Within r²SCAN, CuAg in Amm2 is found to have a DOS near EF (about ±0.2 eV) of 0.313 states/eV per atom.

Al5CoLa in P4/mmm was studied in HSE12s+SOC, where its DOS near EF (about ±0.2 eV) equals 0.227 states/eV per atom.

Within PBEsol+SOC, Ni5MnP in P4/mmm is found to have a DOS near EF (about ±0.2 eV) of 0.425 states/eV per atom, a maximum site-projected spin moment of 3.320 μB and a largest magnitude of the atomic orbital moment μL of 0.014 μB.

TiZrGe in P-62m was studied in WC, where its DOS near EF (about ±0.2 eV) equals 0.655 states/eV per atom.

ZnPdLaGe2 in I-4m2 was studied in r²SCAN, where its DOS near EF (about ±0.2 eV) equals 0.243 states/eV per atom, its directionally averaged bare plasma frequency equals 4.146 eV, its in-plane Drude plasma frequency equals 4.348 eV, its c-axis Drude plasma frequency equals 3.710 eV, its bulk resistivity × MFP, directional mean equals 21.41 10⁻¹⁶ Ω m² and its resistivity–mean free path product in the basal plane equals 20.61 10⁻¹⁶ Ω m².

TiHf2C2 in R-3m was studied in r²SCAN, where its DOS near EF (about ±0.2 eV) equals 0.445 states/eV per atom, its directionally averaged bare plasma frequency equals 3.498 eV, its in-plane Drude plasma frequency equals 3.726 eV, its c-axis Drude plasma frequency equals 2.992 eV, its bulk resistivity × MFP, directional mean equals 17.43 10⁻¹⁶ Ω m² and its resistivity–mean free path product in the basal plane equals 15.23 10⁻¹⁶ Ω m².

Within r²SCAN, Ga4Ti2Y in I4/mmm (remark: doubtful: the average over energy may be far from the value at the Fermi level itself, and can even change the other way) is found to have a DOS near EF (about ±0.2 eV) of 0.706 states/eV per atom.

Within HSE06, CdAuCs2I in P4/nmm (at 4 GPa) (remark: doubtful) is found to have a DOS near EF (about ±0.2 eV) of 0.210 states/eV per atom.

Within vdW-DF-cx, Sn8AgNi in C222 is found to have a DOS near EF (about ±0.2 eV) of 0.412 states/eV per atom.

Within HSE06, GaY2La in Pmm2 is found to have a DOS near EF (about ±0.2 eV) of 1.089 states/eV per atom and a ⟨vF⟩ of 2.334 10⁵ m/s.

Within LDA, NiAs-type chromium monotelluride is found to have a DOS near EF (about ±0.2 eV) of 0.690 states/eV per atom, a degree of spin polarisation around EF of 44.04 % and a maximum site-projected spin moment of 3.690 μB. Measurements on it find an ordered moment of 2.45 μB (NiAs type, for Cr).

Within LDA (VWN), In3MgBa in I-4m2 (-1% biaxial strain in the (001) plane) is found to have a DOS near EF (about ±0.2 eV) of 0.322 states/eV per atom.

Within GGA-PBEsol, CuAg2Pt3 in P-3m1 (+2% uniaxial strain along [11-20], other dimensions held) is found to have a DOS near EF (about ±0.2 eV) of 0.434 states/eV per atom, a strain energy Es of 6.236 meV atom⁻¹ and a stress along the uniaxial loading direction (positive for tension) of 6.387 GPa.

MgCa2BaO in P4/mmm (on the lattice of BaSr2MgO) was studied in r²SCAN, where its DOS near EF (about ±0.2 eV) equals 0.614 states/eV per atom.

1T-vanadium ditelluride in P-3m1 was studied in rVV10, where its DOS near EF (about ±0.2 eV) equals 0.879 states/eV per atom, its ⟨vF⟩ equals 1.853 10⁵ m/s, its degree of spin polarisation around EF equals 74.21 % and its maximum site-projected spin moment equals 1.356 μB.

rocksalt hafnium nitride (+1% biaxial strain in the (111) plane) was studied in GGA-PBEsol, where its DOS near EF (about ±0.2 eV) equals 0.300 states/eV per atom, its ⟨vF⟩ equals 10.88 10⁵ m/s, its directionally averaged bare plasma frequency equals 9.165 eV, its in-plane Drude plasma frequency equals 9.190 eV, its c-axis Drude plasma frequency equals 9.114 eV and its bulk resistivity × MFP, directional mean equals 6.633 10⁻¹⁶ Ω m². In experiments on HfN (Fm-3m), the plasma energy is 7.3 eV (film, 295 K, Drude-Lorentz fit to published optical spectra) and the plasma energy is 8.01 eV (film, 295 K, Drude-Lorentz fit to published optical spectra).